DFT results

rhombohedral Sb in R-3m, -2.25% biaxial strain in the (10-10) plane by PBE (remark: doubtful: the k-mesh, or the interpolation on it, may be too coarse) => density of states within about 0.2 eV of the Fermi level 0.106 states/eV per atom
LiS in P-62m by AM05 => energy of formation -0.93 eV per atom
NaMgAlO3 in C2/c, No. 15 by r2SCAN => density 2.989 g/cm³, mean distance to the nearest neighbour 1.878 Å, lattice constant a 5.507 Å, lattice constant b 9.622 Å, lattice constant c 5.541 Å, β of the conventional cell 112.2 °
ordered Ga0.75Al0.25P0.5As0.5 in Pm, No. 6, (001) biaxial strain, ε = +0.8% by GFN1-xTB (tight binding) => energy relative to the unstrained cell 1.119 meV/atom, mean in-plane stress, positive in tension 0.993 GPa
chalcopyrite copper gallium ditelluride in I-42d, No. 122, (001) biaxial strain, ε = -0.8% by r2SCAN+D3(BJ)-ATM => energy relative to the unstrained cell 0.914 meV/atom, mean in-plane stress, positive in tension -0.660 GPa
HfFe2C in Fm-3m by MACE-MPA-0 (machine-learned potential) (remark: without LO-TO splitting) => top optical phonon 196 cm⁻¹
face-centered cubic palladium, under 1.5 GPa by PET-OMat-S (machine-learned potential) => volume 15.2 Å³ per atom [observed: Pd (Fm-3m) at ambient pressure: volume = 14.71 Å³/atom (diffraction)]
ordered VTa0.5Nb0.5O4 in Immm, No. 71, -0.8% strain applied along the [001] axis by PBE => volume 11.2 Å³ per atom
CoPdTe4 in P2/m, No. 10 by LDA => shortest distance from Co to its first shell of neighbours 2.498 Å, longest distance from Co to its first shell of neighbours 2.524 Å
In3Ag5O4 in C2/m by PBEsol (remark: doubtful: it relaxed to a cell whose proportions differ from the given one's by over 8%) => volume 18.9 Å³ per atom
ordered Sn0.25Ge0.25Si0.5O2 in C2, No. 5, +1.6% strain applied along the [100] axis by r2SCAN => longest distance from Si to its first shell of neighbours 1.627 Å
Ag3In5Sn3Sb in Amm2, No. 38 by PET-OMat-S (machine-learned potential) (remark: doubtful: it relaxed to a cell whose proportions differ from the given one's by over 8%) => shear modulus (Hill average) 8.12 GPa, Young's modulus (Hill average) 22.68 GPa
Sc2BN3 in P-3m1, No. 164 by MACE-MPA-0 (machine-learned potential) => volume 9.7 Å³ per atom
Pr2O3 in P-3m1, -0.5% uniaxial strain along [0001] by SevenNet-0 (machine-learned potential) => volume 16.1 Å³ per atom [observed: unstrained Pr2O3 (P321): volume = 15.40 Å³/atom (diffraction)]
ZB indium monophosphide by GW (G₀W₀@PBE) => calculated band gap 1.30 eV [observed: band gap = 1.35 eV (cubic (-43m))]
LiFeAs in P4/nmm, spins ferromagnetic by r2SCAN => density of states within about 0.4 eV of the Fermi level 0.552 states/eV per atom, spin polarisation near the Fermi level -1.00 %, largest spin moment on one atom 2.266 μB